Computed values

1. Cd$_{3}$O$_{2}$Cl$_{2}$ (space group P2$_{1}$/c, no. 14), start: r²SCAN: GW (G0W0 from r2SCAN) computed bandgap energy 2.99 eV
2. FeMoP (space group Pnma, no. 62): HSE06 computed bandgap energy 0.00 eV
3. TaAgRb$_{2}$S$_{4}$ (space group Fddd, no. 70): HSE06 computed bandgap energy 3.50 eV
4. L-SbOF: HSE06 computed bandgap energy 4.18 eV
5. K2TeSe2 (space group Immm): HSE06 computed bandgap energy 1.14 eV
6. Ruddlesden–Popper SnCs$_{2}$I$_{2}$Cl$_{2}$: HSE06 computed bandgap energy 2.02 eV [experiment: optical gap 2.62 eV (powder, diffuse reflectance)]
7. NbTiSbO$_{6}$ (space group P$\bar{1}$, no. 2): HSE06 computed bandgap energy 3.44 eV
8. SnSrN$_{2}$ (space group P6$_{3}$/mmc, no. 194): r2SCAN computed bandgap energy 1.43 eV
9. CuSc$_{2}$C (space group P6$_{3}$/mmc, no. 194): PBE computed bandgap energy 0.00 eV
10. NaLuF4 (space group I41/amd): HSE06 computed bandgap energy 9.06 eV
11. Ba5Ac2Nb16O40 (space group Pm): r2SCAN computed bandgap energy 0.00 eV
12. BiTeI (space group P$\bar{3}$m1, no. 164): r2SCAN+rVV10 computed bandgap energy 1.15 eV [experiment: BiTeI (trigonal layered ambient-pressure phase, P3m1): band gap 0.38 eV]
13. ScBaCsBr$_{6}$ (space group P2$_{1}$, no. 4): HSE06 computed bandgap energy 4.66 eV
14. CsBrF (space group I4/mmm, no. 139): GW (G0W0 from r2SCAN) computed bandgap energy 5.70 eV
15. TaHg$_{2}$OF$_{5}$ (space group P$\bar{1}$, no. 2): HSE06 computed bandgap energy 4.15 eV
16. Cs2BaF4 (space group I4/mmm): r2SCAN+rVV10 computed bandgap energy 5.76 eV
17. NbZrSb (space group P4/nmm, no. 129): PBE computed bandgap energy 0.00 eV
18. Ga$_{5}$Na$_{3}$S$_{6}$ (space group C2/m, no. 12): DD-RSH-CAM with spin-orbit coupling computed bandgap energy 3.06 eV
19. LiZnN (space group F-43m): DD-r2SCANH with spin-orbit coupling computed bandgap energy 2.12 eV [experiment: band gap 1.98 eV (photoacoustic spectroscopy)]
20. MoNbO$_{5}$Cl (space group Cm, no. 8): HSE06 computed bandgap energy 3.23 eV
21. IrCaLiH$_{6}$ (space group R3m, no. 160): HSE06 computed bandgap energy 5.27 eV
22. Sn$_{6}$HfBa$_{7}$O$_{21}$ (space group R$\bar{3}$m, no. 166): HSE06 computed bandgap energy 3.06 eV
23. Hf2SiO6 (space group P312): r2SCAN computed bandgap energy 4.07 eV
24. GaNH$_{2}$I$_{2}$ (space group P2$_{1}$2$_{1}$2$_{1}$, no. 19): r2SCAN computed bandgap energy 3.62 eV